Relaxed structures from a DFT study of interstitial Ar in LiNbO3 (R3c)

They can include metastable forms and reference structures, such as a clean host or a free molecule. Learned potentials proposed many of the starting structures, and made any amorphous part.

A periodic cell (ArLi16Nb16O48, charge +3, net moment 1 μB), relaxed in DD-RSH-CAM with forces of up to 0.14 eV/Å left:
81
Lattice="-5.1376 -8.8986 0 -10.2753 0 0 -5.1376 -2.9662 -9.2559" pbc="T T T"
Li -12.937 -7.35 -9.227
Li -15.409 -2.985 -9.221
Nb -15.454 -5.878 -8.566
Nb -17.984 -10.346 -8.528
Nb -12.833 -10.346 -8.512
Nb -10.311 -5.901 -8.548
O -9.343 -10.568 -7.658
O -17.392 -8.804 -7.685
O -14.85 -4.351 -7.688
O -9.598 -4.328 -7.703
O -11.844 -2.742 -7.699
O -14.532 -10.479 -7.643
O -12.269 -8.821 -7.629
O -14.41 -7.133 -7.63
O -9.276 -7.131 -7.641
O -11.893 -6.086 -7.636
O -6.758 -6.129 -7.635
O -6.754 -2.72 -7.581
Li -15.467 -8.733 -7.16
Li -12.916 -4.395 -7.215
Li -10.271 -8.85 -6.943
Li -7.607 -4.475 -6.923
Nb -10.058 -2.938 -6.452
Nb -12.861 -7.37 -6.224
Nb -7.72 -7.387 -6.242
Nb -5.117 -2.912 -6.227
O -16.14 -10.467 -5.374
O -8.748 -8.649 -5.367
O -16.35 -7.694 -5.377
O -13.396 -5.788 -5.388
O -11.03 -4.341 -5.411
O -13.721 -3.185 -5.407
O -8.612 -3.12 -5.374
O -10.854 -10.32 -5.315
O -13.89 -8.618 -5.283
O -11.229 -7.604 -5.35
Li -15.403 -5.967 -5.274
O -8.231 -5.853 -5.317
O -6.101 -4.227 -5.324
Li -7.899 -10.359 -4.661
Li -10.078 -5.989 -4.666
Li -12.771 -10.335 -4.594
Nb -15.55 -9.198 -4.161
Nb -12.406 -4.335 -4.238
Nb -10.305 -8.787 -3.946
Nb -7.675 -4.407 -3.865
O -14.764 -6.479 -3.319
O -6.747 -9.069 -3.058
O -9.696 -7.272 -3.058
O -11.892 -5.645 -3.057
O -12.185 -2.878 -3.122
O -9.291 -1.31 -3.073
O -11.873 -9.121 -3.007
O -9.326 -4.626 -3.046
Ar -4.448 -3.967 -3.025
O -7.106 -2.87 -3.015
O -4.08 -1.131 -3.047
O -6.733 -5.677 -2.865
O -14.793 -7.646 -2.798
Li -7.788 -7.417 -2.412
Li -10.292 -2.95 -2.284
Li -12.673 -7.331 -2.236
Li -5.379 -2.174 -2.236
Nb -10.265 -5.861 -1.595
Nb -7.829 -1.419 -1.591
Nb -2.58 -1.405 -1.597
Nb -5.301 -5.935 -1.391
O -11.336 -7.15 -0.76
O -13.511 -8.802 -0.709
O -8.335 -8.802 -0.704
O -13.866 -6.068 -0.747
O -8.684 -6.117 -0.686
O -10.905 -4.348 -0.727
O -8.761 -2.742 -0.713
O -3.632 -2.677 -0.746
O -11.239 -1.668 -0.724
O -6.178 -1.653 -0.688
O -6.174 -7.3 -0.587
O -5.848 -4.421 -0.549
Li -10.358 -8.839 -0.209
Li -2.581 -4.403 -0.056

A periodic cell (ArLi16Nb16O48, charge +2), relaxed in DD-RSH-CAM with forces of up to 0.20 eV/Å left:
81
Lattice="-5.1376 -8.8986 0 -10.2753 0 0 -5.1376 -2.9662 -9.2559" pbc="T T T"
Li -13.419 -7.54 -9.094
Nb -12.879 -10.382 -8.596
Nb -17.996 -10.344 -8.57
Nb -15.511 -5.875 -8.561
Nb -10.345 -5.678 -8.535
O -9.662 -7.556 -8.325
O -12.316 -8.806 -7.759
O -14.479 -10.56 -7.692
O -9.351 -10.609 -7.722
O -17.461 -8.79 -7.68
O -14.484 -7.181 -7.659
O -11.902 -6.072 -7.67
O -14.838 -4.382 -7.703
O -9.583 -4.237 -7.68
O -11.851 -2.719 -7.694
O -6.708 -2.735 -7.711
O -6.798 -6.148 -7.637
O -9.337 -6.805 -7.186
Li -10.386 -8.953 -7.083
Li -15.405 -8.875 -7.089
Li -12.902 -4.417 -6.994
Li -7.66 -4.427 -6.942
Nb -10.249 -2.988 -6.269
Nb -5.14 -2.934 -6.285
Nb -12.881 -7.435 -6.248
Nb -7.613 -7.429 -6.143
O -16.094 -10.325 -5.405
O -10.879 -10.317 -5.405
O -13.844 -8.767 -5.419
O -11.258 -7.666 -5.373
O -13.471 -5.898 -5.382
O -11.282 -4.237 -5.391
O -6.168 -4.216 -5.414
O -13.816 -3.21 -5.365
O -8.668 -8.71 -5.338
O -16.26 -7.623 -5.311
O -8.247 -5.896 -5.284
O -8.678 -3.185 -5.332
Li -15.421 -5.852 -4.931
Li -12.775 -10.394 -4.679
Li -10.256 -5.954 -4.728
Li -2.673 -1.526 -4.685
Nb -15.454 -9.113 -4.053
Nb -10.287 -8.871 -3.971
Nb -12.847 -4.463 -3.961
Nb -7.681 -4.466 -3.939
O -11.878 -9.177 -3.063
O -6.712 -9.134 -3.05
O -14.56 -7.576 -3.135
O -9.687 -7.374 -3.076
O -6.6 -5.795 -3.133
O -11.815 -5.74 -3.09
O -12.27 -2.95 -3.058
O -7.041 -2.941 -3.069
O -9.27 -1.384 -3.074
O -4.099 -1.279 -3.107
O -9.284 -4.681 -3.028
O -4.195 -4.732 -3.043
Li -5.051 -2.904 -2.739
Li -12.641 -7.498 -2.374
Li -7.756 -7.415 -2.369
Li -10.301 -3.013 -2.321
Nb -4.958 -6.368 -1.98
Nb -10.313 -5.912 -1.658
Nb -7.77 -1.475 -1.629
Nb -2.636 -1.483 -1.64
Ar -6.356 -4.425 -0.912
O -13.487 -8.873 -0.759
O -8.338 -8.847 -0.772
O -11.329 -7.205 -0.768
O -6.119 -7.241 -0.843
O -13.792 -6.206 -0.846
O -8.695 -6.199 -0.769
O -3.707 -2.742 -0.775
O -10.895 -4.409 -0.747
O -8.743 -2.767 -0.731
O -11.291 -1.737 -0.735
O -6.128 -1.644 -0.664
Li -10.304 -8.759 -0.09
Li -2.705 -4.486 -0.148
Li -0.03 -0.006 -0.013

A periodic cell (ArLi16Nb16O48, charge +1, net moment 1 μB), relaxed in DD-RSH-CAM with forces of up to 0.20 eV/Å left:
81
Lattice="-5.1376 -8.8986 0 -10.2753 0 0 -5.1376 -2.9662 -9.2559" pbc="T T T"
Li -15.349 -8.895 -8.663
Nb -17.933 -10.374 -8.573
Nb -10.22 -5.915 -8.556
Nb -12.719 -10.414 -8.506
Nb -15.356 -5.897 -8.54
O -9.271 -10.599 -7.691
O -14.427 -10.516 -7.677
O -17.197 -8.849 -7.724
O -9.195 -7.213 -7.666
O -6.73 -6.135 -7.716
O -9.598 -4.374 -7.693
O -11.773 -2.755 -7.704
O -12.166 -8.952 -7.571
O -14.481 -7.282 -7.638
O -11.799 -6.149 -7.629
O -14.729 -4.42 -7.619
O -6.634 -2.845 -7.647
Li -10.21 -8.852 -6.971
Li -12.74 -4.464 -7.032
Li -7.693 -4.492 -7.023
Li -15.357 -8.866 -6.546
Nb -12.804 -7.391 -6.273
Nb -7.647 -7.398 -6.281
Nb -5.116 -2.952 -6.264
Nb -10.208 -2.931 -6.267
O -15.965 -10.314 -5.358
O -10.839 -10.336 -5.382
O -8.663 -8.69 -5.406
O -11.192 -7.635 -5.389
O -13.411 -5.854 -5.435
O -8.232 -5.873 -5.405
O -11.229 -4.226 -5.395
O -8.602 -3.175 -5.38
O -13.717 -3.124 -5.372
O -13.826 -8.657 -5.342
O -16.315 -7.634 -5.347
O -6.075 -4.228 -5.335
Li -10.197 -5.936 -4.942
Li -17.902 -10.278 -4.674
Li -12.848 -10.329 -4.674
Li -15.337 -5.928 -4.676
Nb -12.87 -4.304 -4.057
Nb -10.232 -8.907 -3.976
Nb -15.374 -8.863 -3.902
Nb -7.633 -4.431 -3.944
O -11.851 -9.092 -3.081
O -9.633 -7.342 -3.15
O -11.905 -5.781 -3.128
O -6.644 -5.709 -3.054
O -9.308 -4.686 -3.11
O -4.142 -4.676 -3.148
O -12.176 -2.933 -3.051
O -4.092 -1.262 -3.063
O -9.204 -1.25 -3.089
O -6.723 -9.088 -3.046
O -14.735 -7.346 -3.037
O -7.075 -2.91 -3.042
Li -12.878 -7.465 -2.354
Li -7.681 -7.394 -2.378
Li -5.09 -2.966 -2.322
Li -10.188 -2.875 -2.341
Nb -10.476 -5.899 -1.961
Nb -7.645 -1.41 -1.651
Nb -5.014 -5.919 -1.633
Nb -2.525 -1.442 -1.597
O -13.341 -8.738 -0.787
O -11.191 -7.16 -0.767
O -8.795 -6.525 -0.795
O -13.677 -6.168 -0.761
O -10.747 -4.476 -0.765
O -5.296 -4.322 -0.813
O -8.881 -2.405 -0.763
O -8.276 -8.851 -0.693
O -6.102 -7.134 -0.685
O -3.474 -2.698 -0.683
O -11.223 -1.677 -0.683
O -6.068 -1.732 -0.718
Ar -7.738 -4.573 -0.646
Li -15.29 -8.918 -0.105
Li -10.212 -8.906 -0.048
Li -2.558 -4.397 -0.033

A periodic cell (ArLi16Nb16O48), relaxed in DD-RSH-CAM with forces of up to 0.13 eV/Å left:
81
Lattice="-5.1376 -8.8986 0 -10.2753 0 0 -5.1376 -2.9662 -9.2559" pbc="T T T"
Nb -17.925 -10.372 -8.584
Nb -12.777 -10.37 -8.571
Li -15.346 -8.863 -8.605
Nb -15.37 -5.915 -8.56
Nb -10.218 -5.903 -8.552
O -9.285 -10.602 -7.699
O -14.468 -10.501 -7.673
O -17.202 -8.852 -7.711
O -9.204 -7.213 -7.658
O -6.735 -6.134 -7.713
O -9.585 -4.366 -7.704
O -11.788 -2.765 -7.699
O -6.659 -2.787 -7.699
O -12.194 -8.927 -7.595
O -14.483 -7.278 -7.624
O -11.78 -6.127 -7.597
O -14.746 -4.424 -7.632
Li -7.663 -4.442 -7.052
Li -10.232 -8.871 -6.989
Li -12.76 -4.455 -6.98
Li -15.371 -8.872 -6.525
Nb -12.801 -7.406 -6.284
Nb -7.661 -7.397 -6.274
Nb -5.081 -2.953 -6.281
Nb -10.219 -2.923 -6.277
O -15.977 -10.319 -5.355
O -10.842 -10.332 -5.388
O -8.654 -8.708 -5.411
O -11.192 -7.655 -5.394
O -13.404 -5.871 -5.427
O -8.252 -5.884 -5.393
O -11.234 -4.226 -5.403
O -6.105 -4.222 -5.377
O -13.741 -3.162 -5.377
O -8.611 -3.168 -5.39
O -13.83 -8.666 -5.347
O -16.318 -7.632 -5.344
Li -10.22 -5.951 -4.834
Li -17.917 -10.346 -4.667
Li -12.852 -10.34 -4.693
Li -15.331 -5.892 -4.696
Nb -10.239 -8.934 -3.992
Nb -12.788 -4.408 -3.997
Nb -7.63 -4.417 -3.96
Nb -15.373 -8.852 -3.897
O -9.61 -7.364 -3.183
O -4.134 -4.695 -3.155
O -11.846 -9.086 -3.072
O -11.825 -5.77 -3.115
O -6.635 -5.698 -3.075
O -9.29 -4.674 -3.105
O -12.168 -2.939 -3.065
O -7.066 -2.895 -3.07
O -9.201 -1.254 -3.108
O -4.096 -1.288 -3.075
O -6.717 -9.084 -3.039
O -14.716 -7.352 -3.031
Li -7.666 -7.388 -2.356
Li -5.08 -2.977 -2.358
Li -10.193 -2.926 -2.354
Li -12.803 -7.401 -2.317
Nb -10.268 -5.975 -1.839
Nb -5.016 -5.903 -1.653
Nb -2.523 -1.466 -1.607
Nb -7.665 -1.398 -1.65
O -13.377 -8.75 -0.781
O -11.304 -7.168 -0.764
O -8.857 -6.527 -0.787
O -5.249 -4.309 -0.827
O -8.92 -2.382 -0.788
O -8.272 -8.902 -0.69
O -6.14 -7.112 -0.727
O -13.709 -6.173 -0.738
O -10.733 -4.481 -0.729
O -3.461 -2.715 -0.674
O -11.231 -1.686 -0.679
O -6.082 -1.726 -0.715
Ar -7.651 -4.436 -0.623
Li -15.346 -8.902 -0.07
Li -10.214 -8.864 -0.075
Li -12.813 -4.413 -0.07

A periodic cell (ArLi16Nb16O48, charge -1, net moment 1 μB), relaxed in DD-RSH-CAM with forces of up to 0.14 eV/Å left:
81
Lattice="-5.1376 -8.8986 0 -10.2753 0 0 -5.1376 -2.9662 -9.2559" pbc="T T T"
Nb -17.892 -10.41 -8.647
Nb -12.787 -10.364 -8.568
Li -15.417 -8.882 -8.641
Nb -15.349 -5.946 -8.619
Nb -10.219 -5.9 -8.55
O -9.291 -10.603 -7.691
O -14.475 -10.501 -7.668
O -17.229 -8.853 -7.675
O -9.223 -7.213 -7.655
O -6.745 -6.143 -7.697
O -9.579 -4.37 -7.696
O -11.785 -2.784 -7.683
O -6.682 -2.783 -7.7
O -12.192 -8.922 -7.597
O -14.466 -7.281 -7.617
O -11.789 -6.118 -7.6
O -14.791 -4.436 -7.57
Li -7.644 -4.456 -7.069
Li -10.217 -8.888 -6.989
Li -12.776 -4.462 -6.975
Li -15.367 -8.87 -6.534
Nb -12.811 -7.405 -6.286
Nb -7.623 -7.396 -6.324
Nb -10.23 -2.924 -6.273
Nb -5.021 -2.945 -6.349
O -15.985 -10.318 -5.352
O -10.847 -10.317 -5.387
O -8.661 -8.677 -5.391
O -11.201 -7.642 -5.396
O -13.406 -5.872 -5.416
O -8.244 -5.877 -5.391
O -11.227 -4.238 -5.388
O -13.719 -3.162 -5.374
O -8.625 -3.157 -5.385
O -13.828 -8.671 -5.342
O -16.306 -7.627 -5.341
O -6.11 -4.159 -5.322
Li -10.191 -5.97 -4.848
Li -12.828 -10.352 -4.692
Li -17.918 -10.328 -4.682
Li -15.328 -5.869 -4.709
Nb -10.227 -8.971 -4.045
Nb -12.785 -4.405 -3.989
Nb -7.587 -4.446 -4.03
Nb -15.374 -8.845 -3.894
O -9.655 -7.384 -3.153
O -4.136 -4.686 -3.152
O -11.848 -9.103 -3.065
O -11.844 -5.766 -3.088
O -6.626 -5.709 -3.077
O -9.303 -4.688 -3.096
O -12.157 -2.939 -3.056
O -9.225 -1.251 -3.094
O -4.087 -1.306 -3.084
O -6.723 -9.077 -3.039
O -14.71 -7.352 -3.022
O -7.127 -2.905 -3.015
Li -7.683 -7.404 -2.356
Li -5.101 -2.983 -2.373
Li -12.776 -7.419 -2.304
Li -10.166 -2.925 -2.348
Nb -10.212 -5.938 -1.901
Nb -7.621 -1.419 -1.695
Nb -5.021 -5.9 -1.648
Nb -2.533 -1.468 -1.609
O -13.383 -8.741 -0.772
O -8.862 -6.528 -0.783
O -5.263 -4.302 -0.829
O -8.286 -8.901 -0.698
O -11.311 -7.14 -0.709
O -6.145 -7.111 -0.726
O -13.723 -6.154 -0.729
O -10.742 -4.454 -0.704
O -3.458 -2.723 -0.669
O -8.924 -2.34 -0.731
O -11.246 -1.67 -0.676
O -6.058 -1.721 -0.716
Ar -7.666 -4.426 -0.637
Li -15.316 -8.918 -0.093
Li -10.212 -8.845 -0.093
Li -12.79 -4.423 -0.06

A periodic cell (ArLi16Nb16O48, charge +1, net moment 1 μB), relaxed in HSE06 with forces of up to 0.24 eV/Å left:
81
Lattice="-5.1376 -8.8986 0 -10.2753 0 0 -5.1376 -2.9662 -9.2559" pbc="T T T"
Li -10.316 -8.837 -8.668
Nb -18.008 -10.346 -8.565
Nb -15.453 -5.884 -8.557
Nb -12.913 -10.352 -8.543
Nb -10.296 -5.821 -8.512
O -9.436 -10.454 -7.72
O -17.392 -8.821 -7.697
O -9.373 -7.27 -7.666
O -6.837 -6.115 -7.686
O -14.82 -4.354 -7.662
O -9.612 -4.326 -7.658
O -11.883 -2.765 -7.685
O -6.741 -2.774 -7.711
O -14.518 -10.534 -7.62
O -12.128 -8.898 -7.644
O -14.465 -7.163 -7.647
O -11.857 -6.061 -7.577
Li -15.451 -8.808 -7.031
Li -12.907 -4.423 -6.983
Li -7.688 -4.412 -7.014
Li -10.32 -8.869 -6.564
Nb -12.88 -7.393 -6.28
Nb -7.774 -7.37 -6.262
Nb -10.304 -2.948 -6.26
Nb -5.184 -2.919 -6.275
O -16.153 -10.32 -5.379
O -13.912 -8.706 -5.443
O -16.402 -7.593 -5.389
O -13.492 -5.865 -5.404
O -8.392 -5.855 -5.378
O -11.299 -4.246 -5.373
O -6.203 -4.213 -5.402
O -13.815 -3.138 -5.401
O -10.942 -10.313 -5.344
O -8.758 -8.687 -5.344
O -11.273 -7.634 -5.334
O -8.701 -3.135 -5.336
Li -15.441 -5.864 -4.917
Li -7.82 -10.359 -4.668
Li -12.889 -10.316 -4.69
Li -10.323 -5.958 -4.679
Nb -15.517 -8.978 -4.055
Nb -12.858 -4.4 -3.982
Nb -10.322 -8.882 -3.898
Nb -7.76 -4.391 -3.942
O -14.699 -7.41 -3.15
O -4.255 -4.655 -3.166
O -9.711 -7.34 -3.087
O -11.903 -5.734 -3.075
O -6.718 -5.749 -3.109
O -12.247 -2.905 -3.06
O -7.124 -2.894 -3.054
O -9.304 -1.266 -3.149
O -11.974 -9.075 -3.036
O -6.799 -9.057 -3.05
O -9.37 -4.649 -3.035
O -4.191 -1.3 -3.035
Li -12.805 -7.408 -2.35
Li -7.816 -7.373 -2.35
Li -5.17 -2.958 -2.383
Li -10.3 -2.923 -2.353
Nb -5.066 -6.112 -1.959
Nb -10.38 -5.909 -1.643
Nb -2.617 -1.455 -1.597
Nb -7.785 -1.384 -1.635
O -13.544 -8.766 -0.752
O -11.434 -7.22 -0.777
O -6.158 -7.084 -0.764
O -13.862 -6.115 -0.775
O -5.357 -4.359 -0.804
O -9.027 -2.457 -0.829
O -8.384 -8.877 -0.686
O -8.887 -6.461 -0.75
O -10.926 -4.385 -0.719
Ar -7.551 -4.41 -0.651
O -3.584 -2.76 -0.687
O -6.177 -1.711 -0.684
O -11.33 -1.616 -0.669
Li -10.333 -8.812 -0.087
Li -2.598 -4.409 -0.054
Li -5.195 -8.879 -0.039

A periodic cell (ArLi16Nb16O48, charge +3, atomic moments summing to 0.9 μB), relaxed in r2SCAN with forces of up to 0.53 eV/Å left:
81
Lattice="-5.1376 -8.8986 0 -10.2753 0 0 -5.1376 -2.9662 -9.2559" pbc="T T T"
Li -12.925 -7.356 -9.198
Li -5.126 -2.984 -9.181
Nb -15.456 -5.878 -8.572
Nb -10.311 -5.906 -8.565
Nb -17.979 -10.343 -8.529
Nb -12.839 -10.345 -8.529
O -9.397 -10.511 -7.666
O -14.582 -10.407 -7.669
O -17.322 -8.774 -7.698
O -9.298 -7.213 -7.651
O -14.784 -4.329 -7.688
O -9.517 -4.317 -7.73
O -11.852 -2.812 -7.701
O -12.187 -8.802 -7.645
O -14.417 -7.196 -7.636
O -6.815 -6.079 -7.646
O -11.95 -6.042 -7.643
O -6.773 -2.791 -7.592
Li -12.913 -4.394 -7.165
Li -15.465 -8.73 -7.115
Li -10.273 -8.852 -6.91
Li -7.614 -4.468 -6.886
Nb -10.067 -2.929 -6.465
Nb -12.855 -7.371 -6.236
Nb -7.727 -7.388 -6.247
Nb -5.127 -2.902 -6.234
O -16.237 -10.473 -5.403
O -8.733 -8.729 -5.376
O -16.303 -7.65 -5.375
O -11.168 -7.54 -5.365
O -13.458 -5.762 -5.382
O -10.992 -4.405 -5.44
O -13.686 -3.143 -5.403
O -8.566 -3.069 -5.36
O -10.939 -10.289 -5.323
O -13.866 -8.695 -5.295
O -8.3 -5.824 -5.332
O -6.098 -4.28 -5.324
Li -15.405 -5.959 -5.247
Li -7.893 -10.362 -4.619
Li -12.783 -10.332 -4.552
Li -10.085 -5.984 -4.629
Nb -15.562 -9.199 -4.164
Nb -12.397 -4.341 -4.235
Nb -10.312 -8.784 -3.95
Nb -7.689 -4.389 -3.883
O -14.783 -6.472 -3.371
O -6.802 -9 -3.051
O -9.627 -7.248 -3.061
O -9.393 -4.572 -3.056
O -12.138 -2.849 -3.093
O -9.311 -1.382 -3.066
O -4.088 -1.189 -3.056
O -11.934 -9.073 -3.007
O -11.916 -5.724 -3.048
Ar -4.446 -3.973 -3.045
O -7.043 -2.843 -3.014
O -6.754 -5.738 -2.888
O -14.696 -7.682 -2.841
Li -7.786 -7.404 -2.373
Li -10.299 -2.95 -2.251
Li -12.682 -7.346 -2.203
Li -5.368 -2.196 -2.203
Nb -10.268 -5.857 -1.599
Nb -7.838 -1.421 -1.589
Nb -2.571 -1.402 -1.603
Nb -5.283 -5.95 -1.415
O -11.318 -7.216 -0.76
O -13.8 -6.024 -0.763
O -13.573 -8.775 -0.701
O -8.407 -8.773 -0.711
O -8.622 -6.065 -0.696
O -10.986 -4.324 -0.738
O -8.742 -2.827 -0.722
O -3.611 -2.742 -0.746
O -11.171 -1.608 -0.734
O -6.138 -1.605 -0.679
O -6.143 -7.385 -0.622
O -5.904 -4.397 -0.588
Li -10.355 -8.839 -0.173
Li -2.589 -4.399 -0.024

A periodic cell (ArLi16Nb16O48), relaxed in r2SCAN with forces of up to 0.22 eV/Å left:
81
Lattice="-5.1376 -8.8986 0 -10.2753 0 0 -5.1376 -2.9662 -9.2559" pbc="T T T"
Nb -17.935 -10.37 -8.578
Nb -12.782 -10.387 -8.58
Li -15.35 -8.87 -8.588
Nb -15.369 -5.907 -8.568
Nb -10.208 -5.901 -8.553
O -14.522 -10.458 -7.674
O -9.354 -10.547 -7.709
O -17.139 -8.831 -7.707
O -9.214 -7.288 -7.667
O -6.784 -6.087 -7.708
O -9.513 -4.336 -7.704
O -6.675 -2.868 -7.701
O -11.806 -2.835 -7.697
O -12.13 -8.913 -7.611
O -14.503 -7.345 -7.633
O -11.838 -6.073 -7.618
O -14.673 -4.39 -7.647
Li -10.237 -8.873 -6.962
Li -12.765 -4.45 -6.952
Li -7.662 -4.446 -7.003
Li -15.371 -8.872 -6.518
Nb -12.807 -7.405 -6.302
Nb -7.66 -7.397 -6.275
Nb -5.086 -2.956 -6.289
Nb -10.212 -2.921 -6.276
O -16.044 -10.298 -5.354
O -10.924 -10.313 -5.401
O -8.639 -8.789 -5.423
O -13.811 -8.735 -5.355
O -11.138 -7.603 -5.412
O -8.318 -5.858 -5.392
O -13.482 -5.845 -5.443
O -11.215 -4.299 -5.411
O -6.088 -4.301 -5.381
O -13.685 -3.101 -5.393
O -8.551 -3.12 -5.387
O -16.268 -7.583 -5.345
Li -10.22 -5.947 -4.801
Li -12.847 -10.341 -4.658
Li -15.338 -5.897 -4.665
Li -17.915 -10.348 -4.633
Nb -10.235 -8.933 -4.009
Nb -12.795 -4.403 -4.013
Nb -7.624 -4.416 -3.956
Nb -15.373 -8.86 -3.897
O -9.53 -7.343 -3.212
O -4.196 -4.639 -3.172
O -11.902 -9.02 -3.089
O -6.779 -9.03 -3.054
O -14.629 -7.329 -3.057
O -11.862 -5.85 -3.147
O -6.653 -5.78 -3.066
O -9.345 -4.607 -3.114
O -12.094 -2.914 -3.074
O -6.982 -2.868 -3.064
O -4.11 -1.363 -3.088
O -9.215 -1.335 -3.123
Li -12.801 -7.399 -2.282
Li -7.677 -7.399 -2.316
Li -5.063 -2.969 -2.325
Li -10.204 -2.918 -2.316
Nb -10.284 -5.976 -1.858
Nb -5.006 -5.913 -1.666
Nb -7.649 -1.381 -1.661
Nb -2.526 -1.47 -1.625
O -13.472 -8.721 -0.79
O -11.287 -7.253 -0.767
O -8.833 -6.529 -0.794
O -5.261 -4.286 -0.833
O -8.921 -2.408 -0.796
O -8.361 -8.909 -0.694
O -6.126 -7.19 -0.74
O -13.635 -6.107 -0.746
O -10.792 -4.453 -0.735
O -3.414 -2.79 -0.671
O -6.015 -1.676 -0.722
O -11.192 -1.612 -0.681
Ar -7.648 -4.444 -0.629
Li -15.357 -8.888 -0.034
Li -10.228 -8.871 -0.032
Li -12.788 -4.418 -0.027

A periodic cell (ArLi16Nb16O48, charge +1, net moment 1 μB), relaxed in DD-RSH-CAM with forces of up to 0.19 eV/Å left:
81
Lattice="-5.1376 -8.8986 0 -10.2753 0 0 -5.1376 -2.9662 -9.2559" pbc="T T T"
Li -10.305 -8.845 -8.665
Nb -18.008 -10.338 -8.572
Nb -15.453 -5.89 -8.554
Nb -12.904 -10.354 -8.543
Nb -10.308 -5.812 -8.507
O -9.425 -10.473 -7.725
O -17.415 -8.814 -7.703
O -9.367 -7.239 -7.674
O -6.825 -6.128 -7.693
O -14.845 -4.352 -7.664
O -9.633 -4.327 -7.65
O -6.737 -2.763 -7.714
O -11.876 -2.729 -7.689
O -14.497 -10.547 -7.622
O -12.142 -8.9 -7.643
O -14.466 -7.145 -7.629
O -11.854 -6.065 -7.573
Li -15.451 -8.802 -7.031
Li -12.915 -4.417 -6.97
Li -7.676 -4.418 -7.023
Li -10.334 -8.868 -6.549
Nb -12.887 -7.394 -6.271
Nb -7.771 -7.371 -6.265
Nb -10.295 -2.953 -6.268
Nb -5.187 -2.921 -6.277
O -16.126 -10.317 -5.378
O -10.922 -10.31 -5.35
O -13.912 -8.687 -5.437
O -8.775 -8.67 -5.358
O -16.418 -7.611 -5.392
O -13.48 -5.871 -5.396
O -8.367 -5.859 -5.383
O -11.317 -4.217 -5.383
O -6.21 -4.196 -5.406
O -13.834 -3.157 -5.403
O -11.281 -7.648 -5.338
O -8.719 -3.149 -5.33
Li -15.448 -5.864 -4.942
Li -7.836 -10.365 -4.673
Li -12.887 -10.317 -4.674
Li -10.319 -5.963 -4.673
Nb -15.519 -8.989 -4.057
Nb -12.859 -4.41 -3.978
Nb -10.325 -8.884 -3.902
Nb -7.753 -4.392 -3.945
O -4.235 -4.671 -3.151
O -6.787 -9.079 -3.053
O -14.724 -7.417 -3.136
O -9.73 -7.347 -3.089
O -11.886 -5.716 -3.078
O -6.705 -5.723 -3.11
O -12.274 -2.912 -3.063
O -7.146 -2.896 -3.055
O -9.296 -1.25 -3.145
O -11.958 -9.091 -3.038
O -9.354 -4.675 -3.044
O -4.18 -1.28 -3.042
Li -12.781 -7.422 -2.354
Li -5.167 -2.957 -2.376
Li -7.83 -7.389 -2.335
Li -10.3 -2.924 -2.318
Nb -5.065 -6.125 -1.964
Nb -10.368 -5.912 -1.647
Nb -2.623 -1.463 -1.596
Nb -7.783 -1.379 -1.634
O -13.512 -8.757 -0.762
O -11.448 -7.185 -0.787
O -6.168 -7.065 -0.763
O -8.896 -6.492 -0.758
O -13.89 -6.117 -0.762
O -5.359 -4.353 -0.8
O -9.023 -2.424 -0.812
O -8.353 -8.884 -0.691
O -10.88 -4.384 -0.722
O -3.606 -2.739 -0.696
O -11.341 -1.659 -0.681
O -6.188 -1.718 -0.683
Ar -7.577 -4.415 -0.648
Li -10.32 -8.782 -0.103
Li -2.595 -4.39 -0.045
Li -0.052 -0.015 -0.033

A periodic cell (ArLi16Nb16O48, charge +3, atomic moments summing to 0.9 μB), relaxed in r2SCAN with forces of up to 0.22 eV/Å left:
81
Lattice="-5.1376 -8.8986 0 -10.2753 0 0 -5.1376 -2.9662 -9.2559" pbc="T T T"
Li -17.974 -7.576 -9.16
Li -5.163 -2.952 -9.203
Li -13.596 -7.588 -9.141
Nb -18.041 -10.422 -8.544
Nb -12.909 -10.422 -8.544
Nb -15.527 -5.848 -8.53
Nb -10.331 -5.795 -8.363
O -14.585 -10.577 -7.65
O -9.451 -10.572 -7.682
O -17.387 -8.841 -7.695
O -12.273 -8.848 -7.686
O -9.385 -7.283 -7.706
O -14.764 -4.364 -7.661
O -6.763 -2.871 -7.679
O -14.523 -7.229 -7.608
O -6.882 -6.097 -7.634
O -9.532 -4.337 -7.564
O -11.907 -2.854 -7.641
O -11.985 -6.047 -7.535
Li -15.498 -8.863 -7.113
Li -10.335 -8.908 -6.977
Li -12.934 -4.411 -6.888
Li -7.692 -4.447 -6.876
Nb -5.204 -2.955 -6.257
Nb -12.894 -7.399 -6.242
Nb -7.745 -7.431 -6.222
Nb -10.306 -2.987 -6.218
O -13.868 -8.883 -5.408
O -8.762 -8.79 -5.386
O -16.339 -7.62 -5.385
O -6.214 -4.308 -5.376
O -16.263 -10.354 -5.341
O -10.988 -10.337 -5.336
O -11.246 -7.622 -5.34
O -13.581 -5.911 -5.326
O -8.447 -5.89 -5.348
O -11.319 -4.328 -5.331
O -13.828 -3.194 -5.309
O -8.678 -3.127 -5.283
Li -5.223 -5.906 -4.856
Li -7.877 -10.42 -4.788
Li -10.324 -5.959 -4.611
Li -7.655 -1.547 -4.587
Nb -15.352 -9.092 -4.142
Nb -10.307 -8.885 -3.941
Nb -12.886 -4.465 -3.919
Nb -7.759 -4.493 -3.926
O -6.758 -8.878 -3.072
O -14.519 -7.554 -3.128
O -9.656 -7.352 -3.059
O -6.69 -5.862 -3.094
O -4.308 -4.749 -3.068
O -4.089 -1.327 -3.063
O -11.944 -9.184 -3.023
O -11.901 -5.843 -3.046
O -9.404 -4.661 -3.007
O -7.058 -2.959 -3.011
O -12.247 -2.927 -2.979
O -9.343 -1.428 -3.042
Li -5.113 -2.952 -2.924
Li -12.701 -7.551 -2.319
Li -7.82 -7.269 -2.315
Li -10.304 -3.042 -2.251
Nb -5 -6.375 -1.925
Nb -2.392 -1.208 -1.845
Nb -10.392 -5.952 -1.634
Nb -7.755 -1.522 -1.578
O -4.34 -3.256 -1.058
O -6.169 -7.344 -0.782
O -11.165 -1.625 -0.751
O -13.577 -8.861 -0.743
O -8.453 -8.893 -0.73
O -11.376 -7.315 -0.746
O -8.715 -6.244 -0.741
O -13.845 -6.106 -0.735
Ar -6.471 -4.54 -0.736
O -10.962 -4.41 -0.686
O -8.759 -2.862 -0.698
O -6.113 -1.676 -0.585
O -3.25 -2.71 -0.495
Li -10.327 -8.846 -0.059
